Computed values

According to PET-OMat-S+D3(BJ) (machine-learned potential), ZnCd$_{3}$S$_{3}$Se (No. 160) ((10$\bar{1}$0) in-plane biaxial strain of +2.4%, no out-of-plane cell relaxation) has an energy difference ΔE with respect to the unstrained lattice of 11.44 meV per atom and a mean in-plane normal stress in the tension-positive convention of 2.946 GPa. At the PBE+D3(BJ) level, hcp Cd shows a volume per atom of 21 Å³ per atom. Experiment gives Cd (P63/mmc) a volume of 21.59 Å³/atom (diffraction). According to MACE-MPA-0 (machine-learned potential), Ga$_{6}$Ir$_{6}$Mg (No. 191) (16 GPa) has a volume per atom of 15 Å³ per atom. According to rev-vdW-DF2, β-MoHg$_{2}$O$_{4}$ has a volume per atom of 18 Å³ per atom. At the PBEsol level, ordered Hf$_{0.8}$Ti$_{0.2}$N (No. 139) (+0.5% (001) biaxial strain) shows a density of electronic states g(E) within roughly 0.2 eV on either side of the Fermi level of 0.347 states/eV per atom, an energy difference ΔE with respect to the unstrained lattice of 1.124 meV per atom and a mean in-plane normal stress in the tension-positive convention of 3.322 GPa. According to PBE, a sheet of HfZr2S6 has a CBM depth below vacuum of 5.3 eV. At the PBE+D3(BJ) level, HfSSe (P21/m) shows a volume per atom of 23 Å³ per atom. At the PBE level, InNaPI (No. 160) shows a volume per atom of 29 Å³ per atom. According to GW (G0W0 from PBE), TiBaO$_{3}$ (No. 221) (cell parameters taken from SrTiO$_{3}$) (remark: doubtful: the step to a band edge, which was taken from another method's bands, may not hold here) has a calculated energy gap of 3.2 eV. In the lab, unstrained TiBaO3 (Pm-3m) shows a band gap of 3.41 eV (thermal gap from high-temperature equilibrium conductivity (above 600 C), conductivity minimum vs PO2). According to r2SCAN, Ga$_{2}$B$_{3}$N$_{3}$P$_{2}$ (No. 8) (5 GPa) has an a-axis lattice constant of 9.780 angstrom, a cell parameter along the b axis of 3.071 angstrom, a c-axis length of 7.499 angstrom, a crystal density of 4.553 g/cm³, a nearest-neighbor distance averaged over all atoms of 1.711 angstrom and an average Ga-site bond length (first coordination sphere) of 1.935 angstrom. At the mBJ level, ilmenite-type TiZnO$_{3}$ (No. 148) (remark: doubtful) shows an electron effective mass m* of 3.25 m_0. According to PET-OMat-S (machine-learned potential), FePdLaGe$_{2}$ (No. 22) (-2.4% (001) biaxial strain) has a volume per atom of 19 Å³ per atom. At the PBE level, InTlMg$_{2}$H$_{6}$ (No. 123) (+1.2% (100) biaxial strain) shows an energy difference ΔE with respect to the unstrained lattice of 0.667 meV per atom and a mean in-plane normal stress in the tension-positive convention of 0.817 GPa. At the r2SCAN level, B$_{6}$N$_{5}$P (No. 8) shows a volume per atom of 7 Å³ per atom. At the PBE+D3(BJ) level, WTaS$_{2}$Se$_{2}$ (No. 156) (-0.8% (0001) biaxial strain) shows a volume per atom of 19 Å³ per atom. According to PET-OMAD-S (machine-learned potential), BiSb (No. 225) has a Hill-averaged shear modulus G$_{H}$ of 24.07 GPa, an isotropic Young's modulus in the Voigt–Reuss–Hill (VRH) scheme of 62.07 GPa and a structural energy difference relative to the R3m form of 25.40 meV per atom.